We ran PBE0 on AgScSiSe<sub>4</sub> (No. 82) and found that its calculated smallest direct gap is 3.424 eV. When MgCdSe<sub>2</sub> (magnesium cadmium selenide) (No. 115) is calculated with DD-RSH-CAM, the calculated smallest direct gap is 3.050 eV. In the lab, unstrained SiC (3C, F-43m) shows a smallest direct gap of 6.0 eV (298 K). When 27H-SiC (No. 156) (biaxial ε<sub>∥</sub> = +0.5%, (0001) plane) is calculated with HSE06, the calculated smallest direct gap is 4.070 eV, the energy relative to the unstrained cell is 1.002 meV/atom and the mean in-plane stress, positive in tension is 3.091 GPa. In experiments on Ag2ZnSiS4 (Pc) at ambient pressure, the optical gap is 3.28 eV (at an unstated temperature, by diffuse reflectance spectroscopy). When Ag<sub>2</sub>ZnSiS<sub>4</sub> (No. 7) (under 3 GPa) is calculated with HSE06, the calculated smallest direct gap is 3.211 eV and the hole mass (harmonic mean over directions) is 0.814 m_e. We ran r2SCAN on Lu<sub>3</sub>Si<sub>5</sub>N<sub>9</sub>O (No. 57) and found that its calculated smallest direct gap is 3.705 eV. When Hg<sub>3</sub>Zn<sub>3</sub>SSe<sub>5</sub> (No. 156) (biaxial ε<sub>∥</sub> = +3.6%, (0001) plane) is calculated with HSE12s, the calculated smallest direct gap is 0.753 eV. We ran HSE06 on SrSiV2O8 (P-3m1) (remark: doubtful: the cell's symmetry or starting geometry may have kept it from a lower structure) and found that its calculated smallest direct gap is 4.489 eV. We ran HSE06 on MgCd<sub>4</sub>S<sub>4</sub>Te (No. 160) (uniaxially strained by -1.2% along [0001]) and found that its calculated smallest direct gap is 0.906 eV, its energy relative to the unstrained cell is 0.781 meV/atom and its uniaxial stress, positive in tension is -0.778 GPa. When GaAlSe<sub>2</sub> (gallium aluminum selenide) (No. 187) (-3% biaxial (0001) strain at constant perpendicular cell length) is calculated with DD-r2SCANH, the calculated smallest direct gap is 3.446 eV and the median energy of the optical transitions is 6.470 eV. When unstrained Cu2SiS3 (Cc) is measured, the band gap is 2.56 eV (powder). We ran HSE12 on monoclinic Cu<sub>2</sub>SiS<sub>3</sub> (biaxial ε<sub>∥</sub> = -1.5%, (001) plane) and found that its calculated smallest direct gap is 2.892 eV and its hole mass (harmonic mean over directions) is 0.712 m_e. Experimentally, C (Fd-3m) has a smallest direct gap of 7.3 eV (diamond, 298 K). We ran PBEsol on diamond (C) and found that its calculated smallest direct gap is 5.572 eV. We ran HSE06 on SrSn<sub>2</sub>Te<sub>3</sub> (strontium tin telluride) (No. 164) and found that its calculated smallest direct gap is 1.057 eV, its hole mass (harmonic mean over directions) is 0.188 m_e, its shear modulus (Hill average) is 25.12 GPa, its Young's modulus (Hill average) is 62.42 GPa, its elastic constant C11 is 71.14 GPa and its elastic constant C12 is 18.00 GPa. We ran HSE06+D3(BJ) on C<sub>18</sub>H<sub>10</sub>Se<sub>4</sub> (No. 2) (same cell size and shape as C<sub>18</sub>H<sub>10</sub>Te<sub>4</sub>) and found that its calculated smallest direct gap is 0.949 eV. When Sn2HgZnS4 (Cm) is calculated with WC, the calculated smallest direct gap is 0.533 eV. We ran r2SCANh on C<sub>5</sub>H<sub>10</sub>N<sub>2</sub>Te<sub>2</sub> (No. 15) (under 2 GPa) and found that its calculated smallest direct gap is 2.059 eV. We ran HSE06 on ScY<sub>2</sub>GaN<sub>4</sub> (scandium yttrium gallium nitride) (No. 65) (same cell size and shape as ScIn<sub>2</sub>GaN<sub>4</sub>) and found that its calculated smallest direct gap is 1.393 eV and its hole mass (harmonic mean over directions) is 0.425 m_e. When Sn<sub>2</sub>HfF<sub>8</sub> (tin hafnium fluoride) (No. 12) (biaxial ε<sub>∥</sub> = -1.5%, (001) plane) is calculated with evGW0@r2SCAN, the calculated smallest direct gap is 6.777 eV. When Cs<sub>2</sub>KSnOF<sub>5</sub> (No. 107) (uniaxially strained by -1.6% along [110]) is calculated with PBEsol, the calculated smallest direct gap is 2.988 eV. We ran PBEsol on Cs<sub>2</sub>PdF<sub>3</sub>Br (No. 38) (biaxial ε<sub>∥</sub> = -1.5%, (001) plane) and found that its calculated smallest direct gap is 1.563 eV. We ran LDA on Y6WO12 (R-3) (at 12 GPa) and found that its calculated smallest direct gap is 2.995 eV. When C<sub>34</sub>H<sub>16</sub> (No. 14) is calculated with SCAN+rVV10, the calculated smallest direct gap is 1.624 eV. When CsNaZnS<sub>2</sub> (cesium sodium zinc sulfide) (No. 15) (uniaxially strained by -3% along [100]) is calculated with HSE06, the calculated smallest direct gap is 3.532 eV, the hole mass (harmonic mean over directions) is 0.865 m_e, the energy relative to the unstrained cell is 1.318 meV/atom and the uniaxial stress, positive in tension is -0.477 GPa. When SO<sub>2</sub> (No. 41) (uniaxially strained by +1% along [010]) is calculated with r2SCAN+D3(BJ), the calculated smallest direct gap is 3.605 eV. We ran HSE06+D3 on ZrSnPtSe<sub>6</sub> (zirconium tin platinum selenide) (No. 156) (biaxial ε<sub>∥</sub> = +3%, (0001) plane) and found that its calculated smallest direct gap is 1.234 eV, its energy relative to the unstrained cell is 20.13 meV/atom and its mean in-plane stress, positive in tension is 4.167 GPa.